## RbNaAg₂Se₂ (P3̄m1, trigonal), fixed KNaAg₂Se₂ cell
hybrid DFT (HSE06) results
⟨d_NN⟩: 2.857 Å
mean bond length between the Rb site and its 12 nearest neighbours: 3.626 Å

## HfZr2GeC4 (P3m1)
DFT (PBEsol) results
calculated VBM–CBM gap: 0.58 eV

## BaPtAu₄ (Cmmm, orthorhombic), 2 GPa
SevenNet-0 (machine-learned potential) results
lowest zone-center optical phonon frequency (negative if imaginary): 23.25 cm^-1

## BaHfAu₂Ga₂ (P6̄m2, hexagonal)
rSCAN results
N(E) within ~0.2 eV of E_F: 0.451 states/eV per atom

## SiO₂ (silica) (C222₁, orthorhombic), 2 GPa
PET-OMAD-S (machine-learned potential) results
isotropic shear modulus μ (Hill approximation): 31.87 GPa
Young's modulus (Voigt–Reuss–Hill average): 71.08 GPa
Poisson's ratio ν_H in the Hill approximation: 0.115
isotropic aggregate V_P: 5.532 km s⁻¹
speed of sound (shear waves, polycrystal): 3.648 km s⁻¹
Debye temperature (elastic): 494.6 K
observed: SiO2 (amorphous) at ambient pressure: transverse speed of sound 3764 m/s (293 K, fused silica), Debye temperature 499.3 K (298 K, from elastic constants, resonance); SiO2 (amorphous, fused quartz) at ambient pressure: shear modulus 31.2 GPa (298 K); SiO2 (amorphous, silica glass) at ambient pressure: Young's modulus 69 GPa (fibre); SiO2 (amorphous, vitreous) at ambient pressure: Poisson's ratio 0.17 (298 K); SiO2 (quartz, P3121) at ambient pressure: longitudinal speed of sound 6.05 km/s

## 1T-titanium disulfide, strained +3.6% in shear between [11̄00] and [112̄0]
r2SCAN+D3(BJ) results
remark: without LO-TO splitting
top zone-centre optical mode: 380 cm^-1

## Al₂PtPd (P4/mmm, tetragonal)
HSEsol results
N(E) within ~0.2 eV of E_F: 0.262 states/eV per atom
mean magnitude of the group velocity on the Fermi surface: 11.99 10⁵ m/s

## Sc₄InN₂S (P6̄m2, hexagonal), fixed Sc₄InC₂S cell
hybrid DFT (HSE06) results
N(E) within ~0.2 eV of E_F: 0.395 states/eV per atom

## CdHgZn₂S₄ (I4̄2m, tetragonal), fixed MgHgZn₂S₄ cell
r2SCAN+D3(BJ) results
lowest zone-center optical phonon frequency (negative if imaginary): 45.17 cm^-1
mean high-frequency relative permittivity: 6.130
mean long-wavelength refractive index: 2.476

## RuAl2 (I4/mmm)
PET-OMAD-S (machine-learned potential) results
volume: 13.7 Å³ per atom

## PdCd (Pm3̄m, cubic), fixed PdIn cell
LAK results
calculated VBM–CBM gap: 0.00 eV

## InSb₃SeTe₅ (R3m, rhombohedral)
rVV10 results
E_form: -0.18 eV atom⁻¹

## Ti3W3Al2C4 (P3m1)
hybrid DFT (HSE06) results
calculated VBM–CBM gap: 0.00 eV

## TaGeP (P4/nmm, tetragonal)
PET-MAD-S 1.6 (machine-learned potential) results
remark: without LO-TO splitting
top zone-centre optical mode: 342 cm^-1

## HfTaNbC₃ (P3̄m1, trigonal)
DFT-LDA results
E_form: -0.81 eV atom⁻¹

## WMoCSi (Pmm2, orthorhombic)
PET-MAD-S 1.6 (machine-learned potential) results
isotropic shear modulus μ (Hill approximation): 97.96 GPa
Young's modulus (Voigt–Reuss–Hill average): 261.2 GPa
Poisson's ratio ν_H in the Hill approximation: 0.333
isotropic aggregate V_P: 6.175 km s⁻¹
speed of sound (shear waves, polycrystal): 3.087 km s⁻¹
Debye temperature (elastic): 439.4 K

## Cd₂HgSeTe₂ (P3m1, trigonal)
DFT (r2SCAN) results
calculated VBM–CBM gap: 0.28 eV

## ZrNi2Hg3 (P6/mmm)
r2SCAN+rVV10 results
E_form: 0.23 eV atom⁻¹

## Ba₆Sr₂MgCa₃ (Imm2, orthorhombic), uniaxial strain ∥ [100]: +1.5%
GAM results
lowest zone-center optical phonon frequency (negative if imaginary): 20.30 cm^-1

## ε-titanium monoxide, under biaxial strain of -0.8% in the (101̄0) plane
DFT (r2SCAN) results
c: 2.845 Å
D_calc: 5.224 g cm⁻³
⟨d_NN⟩: 2.001 Å
shortest center-to-vertex distance in the Ti coordination polyhedron: 1.956 Å
longest Ti–neighbour distance in the first coordination sphere: 2.092 Å
out-of-plane strain normal to (101̄0): 0.553 %
observed: unstrained TiO (P-62m): a = 4.994, c = 2.877 Å (single crystal, X-ray diffraction); unstrained TiO (phase not stated): density 4.93 g/cm³

## Ta₃NbCo₄Si₄ (P4̄3m, cubic)
GAM results
remark: doubtful
hole conductivity effective mass (directional harmonic mean): 0.676 m_e

## HfTiNbC₃ (I4mm, tetragonal)
DFT (r2SCAN) results
D_calc: 8.678 g cm⁻³
⟨d_NN⟩: 2.186 Å
unit-cell parameter a: 3.182 Å
c: 13.43 Å
mean bond length between the Ti site and its 6 nearest neighbours: 2.233 Å

## BaIn₂S₂Se₂ (Cccm, orthorhombic)
DFT (PBEsol) results
lowest zone-center optical phonon frequency (negative if imaginary): 40.05 cm^-1
mean high-frequency relative permittivity: 6.104
mean long-wavelength refractive index: 2.471

## LaAlCl6 (Fm-3m)
hybrid DFT (HSE06) results
E_form: -1.99 eV atom⁻¹

## LaBiAl₂O₆ (R3, rhombohedral), under biaxial strain of +3% in the (0001) plane
r2SCAN+D4 results
ε_s: 69.6

## GaAl₃P₂As₂ (R3m, rhombohedral), fixed GaAl₃P₂Sb₂ cell
SevenNet-0 (machine-learned potential) results
remark: without LO-TO splitting
top zone-centre optical mode: 350 cm^-1

## TaW₅ (Cmmm, orthorhombic)
DFT (r2SCAN) results
volume: 16.2 Å³ per atom

## Ti₂MoWGe₄Si₄ (C222, orthorhombic)
vdW-DF results
calculated VBM–CBM gap: 0.00 eV

## MoSiGe (P3₂12, trigonal)
hybrid DFT (HSE06) results
Debye temperature (elastic): 597.3 K

## Ge₄AsP₃ (I4mm, tetragonal)
DFT (r2SCAN) results
E_form: 0.09 eV atom⁻¹

## NaSnCl₃ (sodium tin trichloride) (Cmc2₁, orthorhombic), fixed NaSnBr₃ cell
r2SCAN+rVV10 results
calculated E_g^dir: 3.124 eV

## β-Al2TiO5 (Cmcm), +1% uniaxial strain along [001]
DFT (r2SCAN) results
longest Ti–neighbour distance in the first coordination sphere: 2.161 Å
mean transverse strain ε_trans: -0.243 %